Relaxed structures from a DFT study of Cd on Ce's site in CeO2 (Fm-3m)

They can include metastable forms and reference structures, such as a clean host or a free molecule. Learned potentials proposed many of the starting structures, and made any amorphous part.

A periodic cell (CdCe19O40, charge -2), relaxed in r2SCAN with forces of up to 0.11 eV/Å left:
60
Lattice="-2.7188 5.4377 8.1565 8.1565 5.4377 2.7188 -8.1565 5.4377 -2.7188" pbc="T T T"
O -6.742 6.847 -1.306
Cd 0.002 0.004 0.003
Ce -2.704 2.699 -0.004
Ce -5.449 5.436 -0.019
Ce 0.002 5.438 0
Ce -2.703 8.178 -0.005
O -1.361 4.09 1.346
O -1.361 6.789 1.345
O -4.079 4.073 1.35
O 1.346 4.088 1.363
O 4.056 4.084 1.373
O -6.795 6.792 1.379
O -4.08 6.802 1.351
O 1.346 6.788 1.364
O 4.055 6.795 1.372
O -4.098 9.522 1.361
O -1.413 9.467 1.415
O 1.415 9.464 1.416
Ce -0.004 2.7 2.705
Ce -2.72 5.439 2.706
Ce 2.706 5.436 2.721
Ce -5.436 8.157 2.721
Ce -0.004 8.178 2.705
Ce -2.698 10.877 2.707
O -9.462 9.468 4.025
O -1.371 4.082 4.055
O 1.351 4.074 4.083
O -4.077 6.792 4.059
O -1.371 6.793 4.054
O 1.351 6.803 4.081
O 4.057 6.791 4.078
O 6.742 6.851 4.137
O -6.775 9.524 4.079
O -4.067 9.512 4.076
O -1.346 9.521 4.102
O 1.36 9.522 4.102
O -4.067 12.242 4.075
O -1.345 12.231 4.104
Ce -0.02 5.438 5.45
Ce 2.72 8.157 5.439
Ce -5.421 10.878 5.435
Ce -2.712 8.136 5.452
Ce 0.004 10.876 5.454
Ce -2.713 13.614 5.454
O -4.131 6.848 6.745
O -1.302 6.851 6.741
O 1.381 6.792 6.798
O -6.771 9.522 6.784
O -4.063 9.524 6.794
O -1.357 9.526 6.811
O 1.364 9.511 6.808
O 4.08 9.524 6.777
O -6.773 12.231 6.785
O -4.063 12.224 6.796
O -1.356 12.226 6.812
O 1.362 12.242 6.807
Ce -0.014 8.139 8.163
Ce 2.731 10.878 8.178
Ce -0.015 13.616 8.162
O 4.022 9.464 9.46

A periodic cell (CdCe19O40), relaxed in r2SCAN with forces of up to 0.29 eV/Å left:
60
Lattice="-2.7188 5.4377 8.1565 8.1565 5.4377 2.7188 -8.1565 5.4377 -2.7188" pbc="T T T"
O -4.095 6.837 -1.339
Ce -2.693 2.679 -0.01
Ce -5.402 5.355 -0.028
Ce 0.021 5.438 0.016
Ce -2.716 8.147 0.027
Cd -0.213 10.645 0.008
O 1.331 1.313 0.661
O -6.799 6.788 1.07
O -4.075 4.065 1.334
O -1.364 4.085 1.336
O 1.38 4.05 1.391
O 4.098 4.149 1.386
O -4.078 6.765 1.363
O 1.346 6.779 1.359
O -1.447 9.419 1.443
O -4.123 9.504 1.364
O 1.405 9.458 1.447
O -1.346 6.765 1.455
Ce -0.078 2.75 2.69
Ce -2.72 5.45 2.74
Ce 2.707 5.458 2.726
Ce -5.434 8.162 2.682
Ce -2.708 10.882 2.713
Ce 0.006 8.167 2.754
O -1.352 4.093 4.03
O -4.07 6.836 4.05
O -9.46 9.47 4.018
O 1.325 4.072 4.116
O 1.358 6.785 4.074
O 4.07 6.784 4.069
O 6.759 6.83 4.147
O -4.068 9.527 4.089
O -1.358 9.549 4.096
O 1.37 9.511 4.122
O -6.758 9.551 4.094
O -4.075 12.252 4.094
O -1.353 12.263 4.118
O -1.356 6.811 4.333
Ce 2.741 8.157 5.428
Ce -5.426 10.905 5.445
Ce -0.001 10.898 5.406
Ce 0.032 5.38 5.478
Ce -2.766 8.205 5.467
Ce -2.718 13.614 5.463
O -4.111 6.847 6.735
O 1.354 12.281 6.687
O 1.366 6.846 6.782
O -6.758 9.539 6.785
O -4.055 9.536 6.798
O -1.31 9.522 6.78
O 4.109 9.546 6.765
O 1.423 9.586 6.8
O -4.076 12.21 6.85
O -1.363 12.217 6.818
O -1.366 6.785 7.307
Ce 0.143 8.312 8.151
Ce 2.762 10.925 8.156
Ce -0.025 13.618 8.151
O 4.005 9.432 9.437
O 1.338 12.266 9.481

A periodic cell (CdCe19O40, charge +2), relaxed in r2SCAN with forces of up to 0.74 eV/Å left:
60
Lattice="-2.7188 5.4377 8.1565 8.1565 5.4377 2.7188 -8.1565 5.4377 -2.7188" pbc="T T T"
O -4.154 6.844 -1.343
Ce -2.666 2.693 -0.016
Ce -5.376 5.347 0.021
Ce 0.019 5.444 0.015
Ce -2.733 8.126 0.034
Cd -0.266 10.573 0.009
O 1.302 1.304 0.675
O -6.805 6.785 1.106
O -4.06 4.051 1.347
O -1.354 4.07 1.349
O 1.381 4.036 1.382
O 4.109 4.172 1.379
O -1.331 6.748 1.449
O -4.07 6.752 1.374
O 1.375 6.809 1.36
O -4.136 9.501 1.355
O 1.383 9.531 1.407
O -1.479 9.382 1.461
Ce -0.073 2.765 2.724
Ce -2.71 5.445 2.749
Ce 2.732 5.465 2.715
Ce -5.443 8.158 2.675
Ce -2.724 10.863 2.715
Ce -0.007 8.149 2.757
O -9.489 9.543 4.045
O -1.342 4.088 4.062
O 1.321 4.075 4.097
O 1.386 6.774 4.075
O 4.118 6.783 4.068
O 6.851 6.793 4.107
O -4.077 6.852 4.067
O -4.08 9.541 4.075
O 1.377 9.496 4.096
O -6.775 9.552 4.085
O -1.357 9.555 4.096
O -4.112 12.255 4.093
O -1.383 12.268 4.084
O -1.346 6.819 4.312
Ce 0.057 5.384 5.436
Ce -2.772 8.244 5.417
Ce 2.752 8.159 5.427
Ce -5.453 10.903 5.448
Ce -0.002 10.913 5.394
Ce -2.753 13.598 5.454
O 1.346 12.285 6.69
O -4 6.824 6.765
O 1.3 6.857 6.784
O -6.769 9.539 6.798
O -4.061 9.526 6.787
O -1.313 9.489 6.782
O 1.434 9.608 6.786
O 4.116 9.552 6.765
O -4.102 12.191 6.849
O -1.371 12.236 6.801
O -1.399 6.747 7.435
Ce 2.776 10.927 8.141
Ce -0.009 13.619 8.144
Ce 0.18 8.379 8.155
O 3.973 9.397 9.423
O 1.4 12.282 9.47

A periodic cell (CdCe19O40, charge +4), relaxed in r2SCAN with forces of up to 0.46 eV/Å left:
60
Lattice="-2.7188 5.4377 8.1565 8.1565 5.4377 2.7188 -8.1565 5.4377 -2.7188" pbc="T T T"
O -4.047 4.108 -1.344
O -4.195 6.849 -1.346
Ce -2.672 2.708 -0.004
Ce -5.372 5.341 0.031
Ce -2.759 8.094 0.043
Cd -0.278 10.577 0
O 1.266 1.243 0.655
O -6.806 6.783 1.088
O -1.336 4.08 1.347
O -4.048 4.042 1.384
O 1.407 4.034 1.366
O -4.074 6.738 1.376
O 1.363 6.792 1.36
O -1.433 9.414 1.413
O -4.098 9.483 1.355
O 1.375 9.532 1.402
O -1.359 6.774 1.47
Ce -0.054 2.782 2.724
Ce 2.735 5.462 2.725
Ce -5.444 8.169 2.684
Ce -2.739 10.894 2.728
Ce -2.714 5.435 2.762
Ce 0.034 8.133 2.762
O -1.372 9.542 4.043
O -1.345 4.085 4.062
O 1.345 4.077 4.085
O 1.394 6.777 4.073
O 4.123 6.777 4.07
O 6.872 6.79 4.101
O -4.086 6.858 4.066
O -9.508 9.545 4.06
O 1.376 9.494 4.095
O -6.794 9.556 4.091
O -4.092 9.553 4.065
O -4.111 12.265 4.096
O -1.38 12.265 4.084
O -1.345 6.818 4.324
Ce 0.063 5.379 5.423
Ce 2.747 8.162 5.434
Ce -2.776 8.251 5.395
Ce -5.463 10.899 5.443
Ce 0.002 10.905 5.375
Ce -2.711 13.586 5.443
O 1.331 12.286 6.679
O -3.989 6.8 6.781
O 1.278 6.859 6.785
O -4.055 9.525 6.782
O -1.314 9.474 6.763
O 4.105 9.546 6.835
O 1.432 9.621 6.779
O -4.133 12.216 6.848
O -1.383 12.223 6.796
O -1.41 6.708 7.456
Ce 0.194 8.393 8.14
Ce 2.749 10.97 8.128
Ce -2.706 10.877 8.157
Ce -0.017 13.617 8.151
O 4.016 9.435 9.492
O 1.43 9.607 9.522
O 1.399 12.298 9.462

A periodic cell (CdCe19O40, charge -1, atomic moments summing to 0.9 μB), relaxed in r2SCAN with forces of up to 0.14 eV/Å left:
60
Lattice="-2.7188 5.4377 8.1565 8.1565 5.4377 2.7188 -8.1565 5.4377 -2.7188" pbc="T T T"
O -6.771 6.811 -1.343
Ce -2.708 2.704 0.022
Ce -5.438 5.443 -0.014
Ce 0.002 5.437 0
Ce -2.702 8.17 0.014
O -1.356 4.091 1.346
O -1.354 6.783 1.348
O -4.073 4.073 1.361
O 1.357 4.073 1.357
O 4.077 4.076 1.36
O -6.786 6.794 1.358
O -4.072 6.803 1.361
O 1.36 6.809 1.358
O -4.099 9.521 1.353
O -1.412 9.471 1.415
O 1.375 9.511 1.359
Ce -0.016 2.705 2.705
Ce -2.719 5.436 2.708
Ce 2.712 5.438 2.721
Ce -5.431 8.159 2.718
Ce -0.019 8.169 2.703
Ce -2.694 10.876 2.706
O -1.373 4.083 4.049
O -9.445 9.457 4.014
O 1.351 4.07 4.078
O -4.079 6.792 4.085
O -1.368 6.795 4.051
O 1.35 6.8 4.075
O 4.055 6.791 4.072
O 6.747 6.842 4.132
O -6.759 9.521 4.083
O -4.056 9.51 4.076
O -1.339 9.519 4.104
O 1.369 9.516 4.065
O -4.063 12.235 4.073
O -1.338 12.232 4.104
Ce -0.01 5.435 5.445
Ce -2.691 8.141 5.447
Ce 2.721 8.152 5.433
Cd -10.868 10.874 5.434
Ce -5.421 10.873 5.434
Ce 0.01 10.873 5.441
Ce -2.696 13.605 5.446
O -1.301 6.833 6.74
O -4.087 6.802 6.79
O 1.388 6.792 6.799
O -6.79 9.513 6.797
O -4.068 9.504 6.795
O -1.355 9.521 6.808
O 1.361 9.51 6.79
O 4.075 9.514 6.796
O -6.782 12.231 6.794
O -4.064 12.24 6.795
O -1.353 12.213 6.808
O 1.364 12.239 6.792
Ce -0.003 8.137 8.142
Ce 0.002 13.605 8.136
Ce 2.729 10.866 8.166
O 4.068 9.505 9.499
O 1.363 12.231 9.515

A periodic cell (CdCe19O40, charge +1, atomic moments summing to 0.9 μB), relaxed in r2SCAN with forces of up to 0.30 eV/Å left:
60
Lattice="-2.7188 5.4377 8.1565 8.1565 5.4377 2.7188 -8.1565 5.4377 -2.7188" pbc="T T T"
O -4.207 6.84 -1.331
Ce -2.664 2.675 -0.009
Ce -5.377 5.317 0.042
Ce 0.006 5.437 0.019
Ce -2.748 8.114 0.038
Cd -0.296 10.534 0.031
O -6.805 6.778 1.087
O -1.361 4.07 1.345
O -4.062 4.037 1.358
O 1.383 3.988 1.389
O 4.103 4.172 1.39
O -4.073 6.751 1.385
O 1.365 6.78 1.371
O -4.143 9.495 1.361
O -1.341 6.742 1.454
O -1.505 9.357 1.489
O 1.392 9.521 1.453
Ce -0.096 2.763 2.743
Ce -2.715 5.439 2.75
Ce 2.725 5.46 2.728
Ce -5.444 8.166 2.691
Ce -2.714 10.883 2.726
Ce 0.009 8.151 2.759
O -9.478 9.522 4.041
O -1.354 4.099 4.058
O 1.323 4.071 4.112
O -4.075 6.849 4.058
O 1.387 6.772 4.082
O 4.116 6.774 4.071
O 6.852 6.798 4.15
O -4.079 9.54 4.081
O 1.369 9.487 4.14
O -6.777 9.553 4.095
O -1.357 9.556 4.104
O -4.097 12.255 4.102
O -1.373 12.267 4.127
O -1.346 6.823 4.293
Ce 0.043 5.368 5.444
Ce -2.787 8.23 5.419
Ce 2.756 8.152 5.445
Ce -5.453 10.901 5.449
Ce -0.008 10.913 5.412
Ce -2.736 13.606 5.474
O 1.34 12.292 6.687
O -4.044 6.823 6.751
O 1.345 6.855 6.796
O -6.76 9.533 6.797
O -4.056 9.52 6.791
O -1.311 9.53 6.795
O 1.436 9.609 6.808
O 4.117 9.553 6.781
O -1.386 12.24 6.83
O -4.13 12.183 6.857
O -1.319 6.84 7.18
Ce 0.187 8.374 8.156
Ce 2.781 10.943 8.157
Ce -0.025 13.629 8.155
O -1.481 6.679 8.505
O 3.964 9.381 9.428
O 1.377 12.28 9.483

A periodic cell (CdCe19O40, charge +3, atomic moments summing to 0.9 μB), relaxed in r2SCAN with forces of up to 0.25 eV/Å left:
60
Lattice="-2.7188 5.4377 8.1565 8.1565 5.4377 2.7188 -8.1565 5.4377 -2.7188" pbc="T T T"
O -4.066 4.09 -1.345
O -4.176 6.834 -1.339
Ce -2.674 2.695 0
Ce -5.347 5.357 0.036
Ce 0.015 5.428 0.014
Ce -2.762 8.091 0.044
Cd -0.358 10.627 0.003
O 1.301 1.288 0.622
O -6.801 6.78 1.09
O 1.344 9.539 1.333
O 1.397 4.026 1.363
O -4.052 4.056 1.383
O -1.345 4.072 1.373
O -4.074 6.737 1.378
O 1.372 6.797 1.362
O -1.467 9.386 1.417
O -4.12 9.489 1.354
O -1.347 6.748 1.473
Ce -0.075 2.771 2.742
Ce 2.731 5.453 2.718
Ce -5.442 8.17 2.676
Ce -2.742 10.894 2.721
Ce -2.708 5.426 2.774
Ce 0 8.109 2.756
O -4.068 6.852 4.048
O -1.372 9.529 4.039
O 1.38 9.48 4.035
O -1.34 4.073 4.123
O 1.334 4.08 4.093
O 1.382 6.765 4.074
O 4.102 6.782 4.061
O 6.823 6.807 4.141
O -9.544 9.548 4.143
O -6.804 9.545 4.085
O -4.105 9.545 4.084
O -4.106 12.256 4.096
O -1.379 12.251 4.105
O -1.335 6.807 4.334
Ce 0.08 5.393 5.431
Ce 2.749 8.159 5.425
Ce -2.785 8.251 5.397
Ce -5.463 10.893 5.45
Ce -0.002 10.894 5.371
Ce -2.729 13.556 5.461
O -4.027 6.814 6.748
O 1.432 9.619 6.748
O 1.35 12.283 6.681
O 1.305 6.862 6.78
O -4.062 9.523 6.799
O -1.31 9.482 6.755
O 4.116 9.53 6.824
O -4.114 12.196 6.844
O -1.362 12.219 6.801
O -1.393 6.745 7.445
Ce 0.207 8.403 8.136
Ce 2.768 10.97 8.121
Ce 0.008 13.577 8.148
O 3.975 9.405 9.472
O 1.413 9.601 9.515
O 1.39 12.27 9.469

A periodic cell (CdCe19O40, charge +1, atomic moments summing to 0.9 μB), relaxed in r2SCAN with forces of up to 0.24 eV/Å left:
60
Lattice="-2.7188 5.4377 8.1565 8.1565 5.4377 2.7188 -8.1565 5.4377 -2.7188" pbc="T T T"
O -4.171 6.845 -1.339
Ce -2.668 2.681 -0.013
Ce -5.374 5.331 0.026
Ce 0.013 5.445 0.015
Ce -2.734 8.124 0.034
Cd -0.28 10.553 0.018
O 1.279 1.271 0.511
O -6.802 6.783 1.079
O -1.357 4.076 1.339
O -4.062 4.046 1.352
O 1.385 4.016 1.381
O 4.105 4.174 1.389
O -4.07 6.759 1.377
O 1.369 6.786 1.363
O -4.135 9.5 1.36
O 1.396 9.511 1.446
O -1.336 6.747 1.46
O -1.491 9.369 1.476
Ce -0.087 2.766 2.732
Ce -2.714 5.446 2.746
Ce 2.724 5.464 2.724
Ce -5.439 8.167 2.683
Ce -2.707 10.884 2.719
Ce 0.012 8.156 2.754
O -1.351 4.101 4.047
O -9.472 9.516 4.036
O 1.329 4.072 4.109
O 1.388 6.778 4.072
O 4.11 6.779 4.071
O 6.835 6.807 4.139
O -4.076 6.851 4.055
O -4.075 9.544 4.078
O 1.373 9.497 4.129
O -6.77 9.557 4.093
O -1.351 9.56 4.097
O -4.103 12.261 4.097
O -1.37 12.271 4.118
O -1.349 6.822 4.324
Ce 0.048 5.372 5.437
Ce -2.783 8.236 5.419
Ce 2.75 8.16 5.436
Ce -5.446 10.908 5.448
Ce -0.001 10.917 5.404
Ce -2.73 13.61 5.467
O -4.039 6.826 6.747
O 1.346 12.297 6.679
O 1.326 6.859 6.785
O -6.758 9.54 6.789
O -4.055 9.528 6.791
O -1.306 9.509 6.783
O 1.437 9.613 6.802
O 4.12 9.556 6.772
O -1.375 12.23 6.82
O -4.111 12.192 6.856
O -1.359 6.791 7.315
Ce 0.19 8.374 8.155
Ce 2.779 10.942 8.154
Ce -0.021 13.624 8.153
O 3.972 9.387 9.418
O 1.381 12.282 9.48

A periodic cell (CdCe19O40), relaxed in r2SCAN with forces of up to 0.25 eV/Å left:
60
Lattice="-2.7188 5.4377 8.1565 8.1565 5.4377 2.7188 -8.1565 5.4377 -2.7188" pbc="T T T"
O -6.744 6.818 -1.538
O -4.064 4.096 -1.336
O -4.038 6.837 -1.286
Ce -2.686 2.687 0.046
Ce -5.431 5.415 -0.013
Ce 0.03 5.449 0.081
Ce -2.66 8.171 0.078
Cd -0.042 10.803 0.074
O -6.79 6.733 1.31
O -4.073 4.038 1.391
O -1.351 4.059 1.37
O 1.385 4.086 1.438
O 4.091 4.094 1.408
O -4.054 6.742 1.39
O 1.4 6.793 1.395
O 4.151 6.802 1.39
O -1.359 9.447 1.45
O -4.05 9.487 1.398
O -1.329 6.758 1.55
O 1.43 9.45 1.47
Ce 0.004 2.654 2.695
Ce -2.756 5.351 2.714
Ce -5.4 8.084 2.722
Ce 2.759 5.433 2.762
Ce 0.063 8.201 2.753
Ce -2.689 10.882 2.753
O 1.417 3.978 4.107
O -1.327 4.057 4.063
O 1.414 6.718 4.102
O -4.056 6.803 4.081
O 4.083 6.776 4.124
O -6.735 9.429 4.115
O -9.442 9.609 4.087
O -4.103 9.555 4.104
O -1.377 9.56 4.126
O -4.089 12.265 4.149
O 6.755 6.821 4.172
O 1.368 9.482 4.153
O -1.337 12.236 4.152
O -1.326 6.815 4.298
Ce 0.146 5.224 5.453
Ce 2.705 8.113 5.486
Ce -2.877 8.3 5.467
Ce -5.442 10.918 5.505
Ce -0.002 10.852 5.489
Ce -2.701 13.614 5.499
O -0.819 7.298 5.592
O -3.941 6.86 6.806
O 4.099 9.522 6.804
O -4.111 9.574 6.843
O 1.382 12.183 6.801
O -1.334 12.256 6.849
O 1.327 6.72 6.908
O -1.393 9.501 6.917
O 1.386 9.479 6.865
O -4.032 12.245 6.909
Ce 2.781 10.871 8.205
Ce 0.018 13.595 8.206
Ce 0.067 8.212 8.263
O 4.048 9.472 9.491

A periodic cell (CdCe38O78, charge -2), relaxed in r2SCAN:
117
Lattice="-8.1565 5.4377 8.1565 -8.1565 -8.1565 5.4377 8.1565 5.4377 8.1565" pbc="T T T"
Cd -0.001 0 0
O -1.41 -1.411 1.406
Ce -2.697 -0.001 2.696
O -4.08 -4.08 4.074
O -4.079 -1.363 4.079
O -1.356 -1.359 4.094
O -4.078 1.363 4.075
O -1.357 1.351 4.103
O 1.356 1.351 4.101
Ce -5.461 -5.46 5.439
Ce -2.722 -2.718 5.43
Ce -5.437 0.007 5.437
Ce -0.002 -0.001 5.44
Ce -2.721 2.715 5.438
Ce 2.72 2.717 5.439
O -6.749 4.032 6.746
O -6.749 -6.751 6.848
O -6.802 -4.062 6.796
O -4.079 -4.077 6.801
O -6.795 -1.359 6.797
O -4.079 -1.36 6.796
O -1.364 -1.359 6.798
O -6.802 1.343 6.797
O -4.079 1.358 6.793
O -1.361 1.359 6.813
O 1.359 1.36 6.812
O -4.058 4.082 6.801
O -1.354 4.075 6.798
O 1.351 4.075 6.798
O 4.056 4.082 6.801
Ce -8.158 -5.466 8.136
Ce -5.437 -2.725 8.156
Ce -8.158 -0.004 8.154
Ce -2.722 0 8.163
Ce -5.461 2.741 8.155
Ce -0.001 2.715 8.165
Ce -2.718 5.438 8.157
Ce 2.716 5.438 8.155
O -9.521 -4.085 9.517
O -6.793 -4.085 9.518
O -4.078 -4.081 9.517
O -9.518 -1.375 9.516
O -6.797 -1.375 9.515
O -4.079 -1.355 9.515
O -1.356 -1.36 9.499
O -9.513 1.335 9.507
O -6.802 1.334 9.508
O -4.08 1.361 9.519
O -1.366 1.362 9.523
O 1.363 1.361 9.522
O -4.059 4.083 9.512
O -1.352 4.079 9.519
O 1.351 4.08 9.52
O 4.057 4.083 9.512
O -6.747 4.026 9.563
Ce -8.158 2.739 10.847
Ce -8.157 -2.728 10.871
Ce -2.697 -2.717 10.898
Ce -10.878 -0.001 10.872
Ce -5.436 -0.001 10.873
Ce -0.001 -0.02 10.903
Ce -2.722 2.72 10.878
Ce 2.72 2.72 10.878
Ce -5.461 5.437 10.852
Ce -0.001 5.447 10.879
O -12.215 -1.364 12.239
O -9.509 -1.361 12.23
O -6.806 -1.36 12.231
O -4.099 -1.364 12.238
O -1.41 -1.308 12.188
O -9.522 1.358 12.228
O -6.793 1.357 12.227
O -4.078 1.358 12.232
O -1.357 1.384 12.242
O 1.355 1.384 12.243
O -4.079 4.074 12.235
O -1.361 4.094 12.235
O 1.36 4.094 12.234
O -4.08 6.801 12.233
O -1.365 6.804 12.232
O 1.363 6.804 12.233
O -6.803 4.079 12.251
Ce -8.157 0.005 13.584
Ce -2.698 -0.022 13.595
Ce -5.436 2.719 13.587
Ce -0.001 2.723 13.596
Ce -2.722 5.444 13.594
Ce 0 8.185 13.614
O -12.215 -1.363 14.949
O -4.1 -1.363 14.949
O -9.517 1.36 14.937
O -6.797 1.36 14.938
O -4.079 6.796 14.949
O -1.411 9.469 14.901
O -9.509 -1.355 14.952
O -6.805 -1.356 14.952
O -1.41 -1.312 15.005
O -4.079 1.361 14.957
O -1.356 1.376 14.953
O -6.794 4.078 14.952
O -4.079 4.079 14.954
O -1.364 4.078 14.953
O -1.357 6.781 14.954
Ce -10.878 0.003 16.311
Ce -5.437 0.004 16.312
Ce -8.157 2.721 16.31
Ce -2.722 2.712 16.312
Ce -5.437 5.437 16.32
Ce -2.697 8.179 16.311
O -9.514 1.368 17.648
O -6.801 1.368 17.648
O -4.08 1.356 17.675
O -6.803 4.078 17.656
O -4.079 4.083 17.671
O -4.079 6.799 17.676
Ce -5.462 2.72 19.054
O -6.747 4.131 20.343

A periodic cell (CdCe38O78), relaxed in r2SCAN with forces of up to 0.16 eV/Å left:
117
Lattice="-8.1565 5.4377 8.1565 -8.1565 -8.1565 5.4377 8.1565 5.4377 8.1565" pbc="T T T"
O -1.459 -1.469 1.443
Ce -2.712 0.003 2.713
O 1.366 1.353 3.787
O -4.007 -4.015 4.062
O -4.062 -1.336 4.078
O -1.323 -1.334 4.101
O -4.067 1.371 4.08
O -1.345 1.375 4.131
Ce -5.282 -5.287 5.417
Ce -2.662 -2.671 5.444
Ce -5.424 0.007 5.439
Ce 0.008 0.003 5.428
Ce 2.729 2.721 5.407
Ce -2.713 2.711 5.451
O -6.833 -6.848 6.016
O 1.366 1.358 6.686
O -6.753 -4.115 6.816
O -4.012 -4.016 6.803
O -6.784 -1.385 6.795
O -4.066 -1.328 6.802
O -1.337 -1.344 6.792
O -6.797 1.335 6.805
O -4.079 1.378 6.8
O -1.353 1.363 6.826
O -6.754 4.026 6.75
O -4.055 4.095 6.822
O -1.357 4.086 6.794
O 1.349 4.071 6.796
O 4.036 4.071 6.779
Ce -8.233 -5.4 8.142
Ce 0.001 2.727 8.145
Ce 2.714 5.432 8.146
Ce -5.433 -2.708 8.171
Ce -8.151 -0.009 8.157
Ce -2.721 0.008 8.16
Ce -5.466 2.73 8.167
O -9.522 -4.087 9.497
O -6.813 -4.08 9.531
O -4.082 -4.093 9.506
O -9.511 -1.382 9.519
O -6.787 -1.37 9.518
O -4.075 -1.357 9.519
O -1.351 -1.342 9.491
O -9.512 1.312 9.51
O -6.802 1.344 9.515
O -4.079 1.37 9.525
O -1.364 1.364 9.547
O 1.344 1.362 9.454
O -4.048 4.092 9.516
O -1.355 4.085 9.511
O 1.343 4.079 9.516
O 4.038 4.075 9.502
O -6.747 4.037 9.621
Ce -8.148 -2.72 10.881
Ce -2.714 -2.72 10.888
Ce -10.846 -0.003 10.859
Ce -5.429 0.005 10.882
Ce -0.061 0.025 10.901
Ce -8.143 2.719 10.876
Ce -2.709 2.717 10.881
Ce 2.722 2.745 10.853
Ce -5.386 5.356 10.872
Ce 0.003 5.441 10.878
O -9.508 -1.353 12.239
O -6.801 -1.356 12.233
O -4.091 -1.37 12.239
O -12.218 -1.324 12.217
O -1.403 -1.319 12.174
O -4.054 1.349 12.248
O -9.48 1.37 12.238
O -6.766 1.36 12.241
O -1.334 1.379 12.249
O 1.403 1.369 12.195
O -4.065 4.062 12.222
O -1.345 4.083 12.238
O 1.37 4.083 12.233
O -1.354 6.802 12.236
O 1.371 6.796 12.237
O -6.763 4.082 12.328
O -4.068 6.771 12.257
Ce -10.861 -2.7 13.599
Ce -8.145 0.012 13.599
Ce -2.701 -0.037 13.596
Ce -5.422 2.701 13.62
Ce 0.023 2.726 13.593
Ce -2.706 5.438 13.608
Ce 0.007 8.154 13.607
O -4.092 -1.37 14.948
O -1.342 1.378 14.945
O -4.073 4.077 14.95
O -1.459 9.414 14.877
O -9.527 -1.353 14.958
O -6.806 -1.358 14.957
O -12.261 -1.319 14.983
O -1.394 -1.32 15.035
O -9.478 1.37 14.959
O -6.78 1.362 14.951
O -4.063 1.35 14.976
O -1.348 4.064 14.951
O -4.087 6.786 14.965
O -1.355 6.757 14.959
O -6.785 4.08 15.073
Ce -10.854 0.003 16.326
Ce -5.433 -0.008 16.314
Ce -8.151 2.717 16.346
Ce -2.724 2.725 16.313
Ce -5.43 5.434 16.34
Ce -2.74 8.136 16.306
Cd -0.227 10.642 16.312
O -9.504 1.372 17.655
O -6.781 1.363 17.653
O -4.08 1.357 17.707
O -4.072 4.062 17.655
O -4.091 6.78 17.679
O -6.791 4.08 17.927
Ce -5.406 2.652 19.067
O -6.792 4.08 20.832

A periodic cell (CdCe38O78, charge +2), relaxed in r2SCAN with forces of up to 0.28 eV/Å left:
117
Lattice="-8.1565 5.4377 8.1565 -8.1565 -8.1565 5.4377 8.1565 5.4377 8.1565" pbc="T T T"
O -1.498 -1.5 1.465
Ce -2.729 -0.018 2.724
O 1.362 1.364 3.829
O -4.006 -4.005 4.071
O -4.065 -1.334 4.072
O -1.326 -1.327 4.113
O -4.08 1.362 4.082
O -1.364 1.381 4.097
O -6.85 -6.84 4.732
Ce -5.244 -5.232 5.436
Ce -5.436 0.009 5.436
Ce 0.008 0.008 5.434
Ce 2.715 2.724 5.416
Ce -2.656 -2.658 5.451
Ce -2.721 2.707 5.452
O -6.855 -6.851 6.111
O 1.358 1.36 6.699
O -6.757 -4.128 6.81
O -4.007 -4.001 6.815
O -6.793 -1.377 6.796
O -4.073 -1.321 6.801
O -1.338 -1.341 6.806
O -6.801 1.376 6.803
O -4.091 1.384 6.805
O -1.363 1.365 6.803
O -6.792 4.112 6.774
O -4.079 4.094 6.809
O -1.377 4.096 6.8
O 1.337 4.078 6.793
O 4.017 4.073 6.784
Ce -0.012 2.741 8.132
Ce 2.709 5.432 8.147
Ce -8.231 -5.376 8.188
Ce -5.439 -2.688 8.182
Ce -8.16 -0.005 8.161
Ce -2.739 0.014 8.153
Ce -5.465 2.738 8.167
O -9.526 -4.079 9.51
O -6.817 -4.061 9.529
O -4.085 -4.09 9.514
O -9.519 -1.377 9.518
O -4.089 -1.36 9.519
O -6.796 -1.344 9.52
O -1.375 -1.335 9.511
O -9.524 1.302 9.516
O -6.806 1.389 9.524
O -4.092 1.376 9.523
O -1.377 1.374 9.525
O 1.326 1.364 9.457
O -4.075 4.096 9.525
O -1.376 4.092 9.51
O 1.331 4.079 9.512
O 4.017 4.068 9.504
O -6.789 4.124 9.583
Ce -0.076 0.058 10.841
Ce 2.709 2.742 10.848
Ce -8.161 -2.706 10.888
Ce -2.729 -2.738 10.877
Ce -10.857 -0.003 10.855
Ce -5.434 0.015 10.886
Ce -8.166 2.709 10.889
Ce -2.72 2.722 10.88
Ce -5.379 5.364 10.922
Ce -0.004 5.434 10.874
O -6.8 -1.354 12.237
O -4.051 -1.364 12.235
O -12.3 -1.319 12.221
O -9.544 -1.346 12.243
O -1.311 -1.349 12.203
O -4.06 1.35 12.247
O 1.4 1.304 12.199
O -9.485 1.377 12.236
O -6.778 1.359 12.248
O -1.343 1.368 12.233
O -4.067 4.061 12.235
O -1.347 4.077 12.239
O 1.365 4.051 12.231
O -1.359 6.806 12.241
O 1.356 6.779 12.236
O -6.766 4.076 12.305
O -4.068 6.772 12.254
Ce -10.881 -2.703 13.599
Ce -8.151 0.013 13.604
Ce -2.697 -0.025 13.594
Ce -5.428 2.694 13.626
Ce 0.012 2.72 13.591
Ce -2.708 5.428 13.613
Ce -0.018 8.143 13.597
O -1.345 1.36 14.95
O -1.349 4.05 14.948
O -1.497 9.385 14.859
O -9.546 -1.352 14.96
O -6.801 -1.361 14.954
O -4.052 -1.371 14.952
O -1.309 -1.351 14.989
O -12.303 -1.314 14.974
O -4.064 1.344 14.964
O -9.482 1.373 14.962
O -6.786 1.361 14.965
O -4.079 4.075 14.956
O -1.361 6.742 14.962
O -4.098 6.784 14.964
O -6.795 4.081 15.064
Ce -10.855 0.005 16.332
Ce -5.435 -0.021 16.307
Ce -8.156 2.715 16.345
Ce -2.724 2.726 16.304
Ce -5.441 5.434 16.329
Ce -2.766 8.116 16.307
Cd -0.283 10.566 16.323
O -6.779 1.345 17.668
O -4.08 1.35 17.688
O -9.51 1.372 17.65
O -4.079 4.051 17.657
O -4.107 6.771 17.681
O -6.801 4.078 17.927
Ce -5.386 2.642 19.01
